First-principles data

compound & symmetry & case & method & remark & volume [Å³ per atom] & measured \\
\hline
ZrVNbN3 & P3m1 & - & vdW-DF3-opt1 & - & 10 & - \\
trigonal BaTa$_2$Se$_6$ & P-31m, no. 162 & - & SevenNet-l3i5 (machine-learned potential) & - & 30 & - \\
orthorhombic B$_2$S$_3$ (boron sulfide) & Cmc2$_1$, no. 36 & under uniaxial strain of +1% in the [100] direction & r2SCAN+D3(BJ) & - & 14 & unstrained B2S3 (P21/c): volume 20.04 Å³/atom (diffraction) \\
hexagonal Sc$_3$Si & P6$_3$/mmc, no. 194 & - & hybrid DFT (HSE06) & - & 20 & - \\
orthorhombic Ti$_4$Zr$_4$BiSb$_3$ & Amm2, no. 38 & - & DFT (r2SCAN) & - & 21 & - \\
orthorhombic Ba$_4$PBr$_5$ & Immm, no. 71 & - & DFT (r2SCAN) & - & 40 & - \\
RbInO2 & R-3m & +1.5% uniaxial strain along [0001] & r2SCAN+rVV10 & - & 16 & - \\
tetragonal Mn$_2$FeZn & P4/mmm, no. 123 & - & hybrid DFT (HSE06) & doubtful: it relaxed to a cell whose proportions differ from the given one's by over 8% & 15 & - \\
hexagonal YSi$_2$ (yttrium disilicide) & P6/mmm, no. 191 & - & SCAN+rVV10 & - & 19 & volume 17.71 Å³/atom (diffraction) \\
monoclinic FeCr$_2$S$_4$ (iron chromium sulfide) & C2/m, no. 12 & - & hybrid DFT (HSE06) & - & 13 & FeCr2S4 (Fd-3m): volume 17.83 Å³/atom (diffraction) \\
monoclinic ordered MoSe$_{0.5}$Te$_{1.5}$ & Pm, no. 6 & under uniaxial strain of -1.5% in the [100] direction & vdW-DF2 & - & 28 & - \\
tetragonal SnCd$_4$Se$_5$ & I-4, no. 82 & - & PET-MAD-S 1.6 (machine-learned potential) & - & 31 & - \\